We ran PBEsol+DMFT on C_P in tetragonal V2BaP2 in I4/mmm (1 in 10) and found that its largest screened d-shell local moment in the paramagnetic phase is 0.461 Bohr magnetons and its highest instantaneous on-site magnetic moment of the d electrons is 1.914 Bohr magnetons.
We ran r²SCAN on neutral Vac_Ir in orthorhombic IrTaSi in Pnma (24-atom cell) and found that its density of states within about 0.4 eV of the Fermi energy is 0.361 states/eV per atom.
When triclinic Al2Si2S3O3 in P1 is calculated with GGA-PBEsol, the isotropic aggregate V_S is 4.316 km/s and the Debye temperature from elastic wave velocities is 588.8 K.
When a (101) slab of tetragonal RhBaB in P4/nmm (10.8 Å film) is calculated with r2SCAN+SOC, the WF is 3.1 eV.
When triclinic In4Na4AsP3 in P1 is calculated with r²SCAN (remark: doubtful), the electron effective mass is 0.30 m₀.
We ran r2SCAN+D3(BJ)-ATM on cubic RuMoTaTi in F-43m and found that its density of states within about 0.4 eV of the Fermi energy is 0.652 states/eV per atom.
We ran GGA-PBEsol on a (001) slab of orthorhombic Mn3P in Cmcm (3.4 Å film) (remark: not the ground state) and found that its theoretical band gap is 0.0 eV. In experiments on bulk Mn3P (I-4), the band gap is 0 eV (a metal, no gap).
When Ag2PdSnF8 in P-1 is calculated with SevenNet-0 (machine-learned potential) (remark: doubtful: it relaxed to a cell whose proportions differ from the given one's by over 8%), the bulk modulus B is 34 GPa.
We ran GGA-PBEsol on neutral Vac_Al (site 3 of 5) in monoclinic Al5Ga3PAs7 in Pm (32-atom cell) and found that its mean radial shift ⟨Δr⟩ of the defect's first neighbours (negative if inward) is -0.203 Å and its maximum atomic displacement in the host lattice is 0.317 Å.
We ran SevenNet-0 (machine-learned potential) on Fe_Co (site 2 of 2) in orthorhombic Al6Ni3Co2Rh in Amm2 (1 in 4) and found that its substitution energy is 0.3 eV.
We ran GGA-PBEsol on tetragonal AlInZr2 in I4/mmm and found that its density of states within about 0.4 eV of the Fermi energy is 0.681 states/eV per atom.
When AlB2-type chromium diboride is calculated with GGA-PBEsol, the density of states within about 0.4 eV of the Fermi energy is 0.750 states/eV per atom, the spin polarisation of the electronic states near the Fermi level is 43.52 % and the largest single-site spin moment (m_max) is 0.551 Bohr magnetons. As measured, it has an ordered moment of 0.5 μB (hexagonal C32 (AlB2-type), single crystal, for Cr, neutron scattering).
We ran PET-MAD-S 1.6 (machine-learned potential) on Pb_Al in hexagonal AlV4MgC2 in P-6m2 (1 in 4) and found that its substitution energy is 1.5 eV.
We ran r²SCAN on H substituting for O (next to 1 Cu) in Ca2CuO3 in Immm (16.7% H) and found that its a-axis length is 3.222 Å, its b-axis length is 3.763 Å, its lattice parameter c is 12.42 Å, its mean separation between the doped site and its nearest neighbour (NN) is 2.121 Å and its atomic volume change ΔΩ/Ω_0 is 1.282 %.
We ran GGA-PBEsol on a (110) slab of cubic Mg3Ba in Fm-3m (11.0 Å film) and found that its γ_surf is 0.6 J/m2.
We ran rVV10 on a 2D sheet of monoclinic MoZrTi2Te8 in P2/m (1 layer) (remark: not the ground state) and found that its WF is 4.9 eV.
When W_Ta in rhombohedral Al3CoTa2 in R-3m (1 in 8) is calculated with r²SCAN, the a-axis length is 5.053 Å, the lattice parameter c is 11.72 Å, the mean distance between the dopant and its 16 nearest neighbours is 2.929 Å and the atomic volume change ΔΩ/Ω_0 is -0.909 %.
When Hg_Ag in orthorhombic AlBiAg2S4 in Pmn21 (1 in 8) is calculated with r2SCAN+SOC, the theoretical maximum gap around the Fermi energy is 0.881 eV and the theoretical energy of the lowest unoccupied state relative to the highest occupied state is 0.000 eV.
We ran r2SCAN+D3(BJ)+SOC on a (110) slab of tetragonal AuRu2Y3 in P4/mmm (7.2 Å film) and found that its WF is 3.7 eV.
When rhombohedral Hf2Cr2C3 in R3m is calculated with SOGGA (remark: doubtful: it includes the strain energy of another functional's geometry), the formation energy from the elements is -0.4 eV per atom.
When a (100) slab of tetragonal Ga2IrRuSr in I-4m2 (6.4 Å film) is calculated with GGA-PBEsol, the WF is 4.0 eV.
We ran r²SCAN on Zn_Cu in tetragonal copper indium telluride in I-42d (1 in 8) and found that its a-axis length is 6.277 Å, its lattice parameter c is 12.52 Å, its mean distance between the dopant and its 4 nearest neighbours is 2.668 Å and its atomic volume change ΔΩ/Ω_0 is 1.671 %.
We ran HSE on MgO8Cl2 in P21/c and found that its theoretical maximum gap around the Fermi energy is 7.873 eV and its theoretical energy of the lowest unoccupied state relative to the highest occupied state is 7.873 eV.
When neutral Pt_Ni in rhombohedral NiPtF2 in R-3m (36-atom cell) is calculated with r²SCAN, the density of states within about 0.4 eV of the Fermi energy is 0.453 states/eV per atom, the spin polarisation of the electronic states near the Fermi level is -41.37 %, the total spin magnetic moment of the cell is 18.8 Bohr magnetons and the largest single-site spin moment (m_max) is 1.710 Bohr magnetons.
When C_N (site 5 of 5) in orthorhombic Al3Sc5N8 in Pmmm (6.25% C) is calculated with HSE, the theoretical maximum gap around the Fermi energy is 0.833 eV and the theoretical energy of the lowest unoccupied state relative to the highest occupied state is 0.000 eV.
When a (110) slab of cubic CuFeHf2 in Fm-3m (8.9 Å film) is calculated with HSE (remark: doubtful: it includes the strain energy of another functional's geometry), the γ_surf is 1.9 J/m2.
We ran r²SCAN on Ge_V in monoclinic scandium vanadate in C2/c (1 in 4) and found that its substitution energy is 4.8 eV.
We ran LDA on neutral Vac_Ni in trigonal Ni3Co3ZrGe6 in P31m (39-atom cell, from the pure elements) (remark: doubtful: it includes the strain energy of another functional's geometry) and found that its E_form is 1.1 eV.
When the (010) surface of ScRhGe in Pnma (4.1 Å film) is calculated with r²SCAN, the density of states within about 0.2 eV of the Fermi energy is 0.776 states/eV per atom.
When orthorhombic Pb4Ca2TeSe3S2 in Pmm2 is calculated with r²SCAN, the V/N is 29 Å3/atom.
When monoclinic Ga2MgSr2As4 in C2/m is calculated with HSE (remark: doubtful), the theoretical band gap is 0.3 eV.
When Sr2MgAu in P4/mmm is calculated with GGA-PBEsol (remark: doubtful), the average v_F is 4.077 10⁵ m/s.